rev-vdW-DF2 predicts that hexagonal B3GaN2P2 (P-6m2) has a formation energy of 0.11 eV/atom.

r²SCAN gives Ti2Si3C5 (R3m) (+1.6% uniaxial strain along [1-100]) (remark: doubtful) a hole mass (harmonic mean over directions) of 0.725 m_e.

GGA-PBEsol gives rhombohedral CdMnSeTe (R3m) (uniaxial [0001] strain of +2%) (remark: not the ground state) a volume of 29.2 Å³/atom.

MACE-MPA-0+D3(BJ) (machine-learned potential) gives orthorhombic HfO8Si3 (Immm) a formation energy of -2.99 eV/atom.

GGA-PBEsol predicts that rhombohedral Ti2Ru4PtAl3 intermetallic (R3m) has a density of states within about 0.2 eV of the Fermi level of 0.347 states/eV per atom.

PET-OMat-S (machine-learned potential) gives orthorhombic GeSiTi (F222) a formation energy of -0.46 eV/atom.

LDA predicts that ZrAgSiAs (P4/nmm) has a density of states within about 0.2 eV of the Fermi level of 0.222 states/eV per atom.

MACE-MPA-0 (machine-learned potential) predicts that TiTaNb2Co8 (R3m) (+1.5% biaxial strain in the (0001) plane) has a volume of 12.9 Å³/atom.

PBE+D3(BJ) gives demicheleite-(Br) (bismuth sulfobromide) a volume of 26.8 Å³/atom. When it is measured, the volume is 26.00 Å³/atom (diffraction).

r²SCAN+D3(BJ) predicts that orthorhombic niobium molybdenum selenide NbMo3Se8 (Pmm2) (uniaxial [001] strain of +1.5%) has a density of states within about 0.4 eV of the Fermi level of 0.254 states/eV per atom, an energy relative to the unstrained cell of 2.204 meV/atom and a uniaxial stress, positive in tension of 2.375 GPa.

GGA-PBEsol gives half-Heusler BiCuMg a lowest optical phonon at the zone centre (negative if imaginary) of 144.1 cm⁻¹.

WC gives tetragonal ordered W0.5Mo0.5Se3 (P4mm) a formation energy of 0.21 eV/atom.

LDA predicts that Nb2Ti3N5 (I4/mmm) has a density of states within about 0.2 eV of the Fermi level of 0.427 states/eV per atom.

revPBE gives hexagonal CoAg intermetallic (P-6m2) (magnetic ordering: ferromagnetic) a formation energy of 0.47 eV/atom.

PBEsol+D3(BJ) gives tetragonal rubidium lithium bismuth chloride Rb2LiBiCl6 (P4/mmm) a mean electron effective mass of 0.20 m_e.

PBE+D3(BJ) gives trigonal ordered Ga0.625Al0.375Se (P3m1) (+3% (0001) biaxial strain) a mean electron effective mass of 0.11 m_e.

PBE+D3(BJ) predicts that trigonal zirconium diselenide (P-3m1) has a density of 5.671 g/cm³, a mean distance to the nearest neighbour of 2.686 Å, a lattice constant a of 3.737 Å, a lattice constant c of 6.033 Å and a mean distance from the Zr site to its 6 nearest neighbours of 2.686 Å. Experiment gives it a density of 5.47 g/cm³ and a = 3.77, c = 6.16 Å (1T).

GGA-PBEsol gives cubic copper sulfide Cu3S4 (Fd-3m) (in the unit cell of Co3S4) a density of states within about 0.4 eV of the Fermi level of 0.658 states/eV per atom.

GGA-PBEsol predicts that Cs2OsBr6 (Fm-3m) has a net magnetic moment of 0.22 μB/atom.

PET-MAD-S 1.6 (machine-learned potential) gives LiIrGa2 (Fm-3m) a volume of 13.8 Å³/atom. As measured, LiIrGa2 (Fm-3m) has a volume of 13.53 Å³/atom (diffraction).

GLLB-SC predicts that orthorhombic ordered Ga0.5Al0.5N (Pmn2_1) has a hole mass (harmonic mean over directions) of 0.659 m_e.

GGA-PBEsol gives rhombohedral ordered Ge0.25Si0.75 (R3m) a volume of 20.6 Å³/atom.

r²SCAN gives rhombohedral bismuth ferrite (R3m) (at a pressure of 16 GPa) a density of states within about 0.2 eV of the Fermi level of 0.401 states/eV per atom, a spin polarisation near the Fermi level of -53.33 % and a largest spin moment on one atom of 3.112 μB. Measurements on BiFeO3 (perovskite, R3c) at ambient pressure find an ordered moment of 3.7 μB (for Fe, neutron diffraction).

revPBE predicts that Heusler Co2FeGe has a net magnetic moment of 1.44 μB/atom. Experimentally, it has a saturation moment per atom of 1.427 μB (polycrystal, 1.8 K, VSM).